r²SCAN gives ZrSiO4 (zirconium(IV) silicate) [Pmc2_1, orthorhombic] (remark: doubtful) a conduction-band effective mass of 1.54 mₑ.
SevenNet-l3i5+D3(BJ) (machine-learned potential) predicts that Cs2TlBiBr6 [Fm-3m] (-2.25% biaxial strain in the (001) plane) has a ΔE vs. the undeformed cell of 6.373 meV/atom and a mean in-plane normal stress in the tension-positive convention of -1.167 GPa.
PET-MAD-S 1.6 (machine-learned potential) predicts that Ba3Hf3Al2 [P-4m2, tetragonal] (at 6 GPa) has a cell volume per atom of 25.4 A^3/atom.
HSE gives Ga2AlAsSb2 [P3m1, trigonal] a computed bandgap of 0.00 eV.
PET-OMAD-S (machine-learned potential) predicts that Sc5InN6 [Cmmm, orthorhombic] (+1.5% biaxial strain in the (100) plane, other dimensions held) has a ΔE vs. the undeformed cell of 7.355 meV/atom and a mean in-plane normal stress in the tension-positive convention of 6.606 GPa.
PW91 gives Au7Ag [Pmmm, orthorhombic] (+1.5% uniaxial strain along [001]) a DOS at the Fermi level of 0.305 states/eV per atom.
GFN1-xTB (tight binding) gives 2H-carborundum (+1% biaxial strain in the (11-20) plane) (remark: without LO-TO splitting) a highest-frequency Γ mode without LO–TO splitting of 689 1/cm. Experimentally, unstrained SiC (3C (zinc blende), F-43m) has a highest zone-centre phonon of 797.5 cm⁻¹ (292 K, FTIR reflectance).
GGA-PBEsol gives AgBiS2 (silver bismuth sulphide) [R-3m, rhombohedral] (+2.4% uniaxial strain along [11-20]) (remark: without LO-TO splitting) a highest-frequency Γ mode without LO–TO splitting of 249 1/cm.
GGA-PBEsol gives Zn2Cd3Sn3O8 [C2] a conduction-band effective mass of 0.91 mₑ.
PBE+U gives Sr4Gd2Pt6O13 [Fmmm, orthorhombic] a unit-cell edge length a of 7.753 Å, a b-axis length of 7.804 Å and a length of lattice vector c of 26.63 Å.
PET-OMat-S (machine-learned potential) gives CoNiSi4 [R-3m, rhombohedral] (-1.5% uniaxial strain along [0001]) a ΔE vs. the undeformed cell of 1.408 meV/atom and an axial stress under uniaxial loading (tensile positive) of -2.475 GPa.
PET-OMat-S (machine-learned potential) gives Sc2BiFeO6 [R3, rhombohedral] (+4.5% biaxial strain in the (11-20) plane) a cell volume per atom of 13.1 A^3/atom.
GGA-PBE predicts that ordered Ru2Si0.5Ge0.5 [P-6m2, hexagonal] has a near-Fermi-level density of states (DOS, window half-width ≈ 0.2 eV) of 1.275 states/eV per atom, a spin polarization P close to the Fermi level of -35.46 % and a largest single-site spin moment (m_max) of 0.669 μB.
TPSS predicts that Ta3Re7 [P3m1, trigonal] has a computed bandgap of 0.00 eV.
PET-MAD-S 1.6 (machine-learned potential) gives ZrSi4C5 [Imm2, orthorhombic] a compression modulus of 193 GPa.
SevenNet-l3i5 (machine-learned potential) gives Ba2HfMnO6 [P4/mmm, tetragonal] (remark: not the ground state; without LO-TO splitting) a highest-frequency Γ mode without LO–TO splitting of 667 1/cm.